Simulation summary

[PBE+U] scheelite-type CaMoO4 (I41/a): average volume per atom = 13 Å³/atom [measured: volume = 12.98 Å³/atom (diffraction)]
[vdW-DF-cx] chalcopyrite AgAlTe2: average volume per atom = 30 Å³/atom [measured: volume = 29.31 Å³/atom (diffraction)]
[PBE] Na2SO3 (P-3): average volume per atom = 14 Å³/atom [measured: volume = 13.10 Å³/atom (diffraction)]
[B3LYP] BaSO4 (Pnma): average volume per atom = 15 Å³/atom [measured: volume = 14.46 Å³/atom (diffraction)]
[rev-vdW-DF2] cubic KCoF3: average volume per atom = 13 Å³/atom [measured: volume = 13.49 Å³/atom (diffraction)]
[optB88-vdW] rhombohedral Sb2Te3 (R-3m): average volume per atom = 34 Å³/atom [measured: volume = 31.24 Å³/atom (diffraction)]
[BEEF-vdW] RbCoF3 (Pm-3m): average volume per atom = 15 Å³/atom
[r2SCAN+D3] Ni2MnIn (Fm-3m): average volume per atom = 13 Å³/atom [measured: volume = 13.96 Å³/atom (diffraction)]
[optB86b-vdW] Ba3ThSe7 (Imm2): average volume per atom = 31 Å³/atom
[PBE+U] α-CoI2: average volume per atom = 37 Å³/atom
[vdW-DF3-opt2] CrF3 (R-3c): average volume per atom = 12 Å³/atom
[HSE06] BaLa2In2S7 (Pbam): average volume per atom = 25 Å³/atom
[HSEsol] BaV2O6·H2O (P2_12_12_1): average volume per atom = 13 Å³/atom
[BEEF-vdW] AuCu3-type TmPt3: average volume per atom = 17 Å³/atom [measured: volume = 16.48 Å³/atom (diffraction)]
[B3LYP] Ag2MoO4 (Fd-3m): average volume per atom = 15 Å³/atom [measured: volume = 14.45 Å³/atom (298 K, diffraction)]
[HSEsol] cryolite (Na3AlF6): average volume per atom = 11 Å³/atom [measured: volume = 11.75 Å³/atom (diffraction)]
[r2SCAN+D3] RuGa2 (Fddd): average volume per atom = 14 Å³/atom
[revPBE+D3] ScRh3 (Pm-3m): average volume per atom = 14 Å³/atom [measured: volume = 14.93 Å³/atom (diffraction)]
[r2SCAN-L] orthorhombic GeS2: average volume per atom = 26 Å³/atom [measured: volume = 24.82 Å³/atom (diffraction)]
[vdW-DF-cx] Zr2Ag (I4/mmm): average volume per atom = 21 Å³/atom [measured: volume = 21.08 Å³/atom (diffraction)]
[PBEsol] sphalerite-type CdTe: average volume per atom = 34 Å³/atom [measured: volume = 34.01 Å³/atom (diffraction)]
[vdW-DF-cx] In6S7 (P2_1/m): average volume per atom = 23 Å³/atom [measured: volume = 22.86 Å³/atom (diffraction)]
[r2SCAN+D4] NiO (Fm-3m): average volume per atom = 9 Å³/atom [measured: volume = 9.11 Å³/atom (diffraction)]
[r2SCAN] AlB2-type YB2 (P6/mmm): average volume per atom = 12 Å³/atom [measured: volume = 11.98 Å³/atom (diffraction)]
[HSEsol] rock-salt EuS (Fm-3m): average volume per atom = 26 Å³/atom [measured: volume = 26.58 Å³/atom (diffraction)]
[r2SCAN] Ni2P (P-62m): average volume per atom = 11 Å³/atom [measured: volume = 11.17 Å³/atom (diffraction)]
[RPBE] B1 RbI: average volume per atom = 58 Å³/atom [measured: volume = 49.47 Å³/atom (diffraction)]
[PBE0] beta-SeCl4 (remark: it relaxed far from the starting structure): average volume per atom = 36 Å³/atom [measured: volume = 27.18 Å³/atom (diffraction)]
[LAK] CsCdAuS2 (Cmme): average volume per atom = 30 Å³/atom [measured: volume = 27.93 Å³/atom (diffraction)]
[rVV10] tetragonal Ta5Si3: average volume per atom = 16 Å³/atom [measured: volume = 15.76 Å³/atom (diffraction)]
[r2SCANh] CuAlTe2 (I-42d): average volume per atom = 27 Å³/atom
[vdW-DF2] beta-Ga2O3 (C2/m): average volume per atom = 12 Å³/atom [measured: volume = 10.44 Å³/atom (273 K, diffraction)]